First-principles data

Ti3Ir3Al2 (R3m) by DFT (PBEsol) -> bulk modulus 210 GPa
Mg8In (I4/mmm, #139) by r2SCAN meta-GGA -> bulk modulus 42 GPa
BeZnGe2As4 (I-4, #82) by r2SCAN meta-GGA -> bulk modulus 73 GPa
melilite-type Ba2MnGe2O7 by r2SCAN meta-GGA -> bulk modulus 79 GPa
Tl3TaSe4 (thallium tantalum selenide) (I-43m, #217) by r²SCAN+rVV10 -> bulk modulus 26 GPa
Hf2Te3 (R-3, #148) by r²SCAN+rVV10 -> bulk modulus 62 GPa
rock-salt lanthanum monotelluride by r2SCAN meta-GGA -> bulk modulus 58 GPa [lab value: bulk modulus = 60.6 GPa]
BaY2F8 (BYF) (C2/m, #12) by r2SCAN meta-GGA -> bulk modulus 89 GPa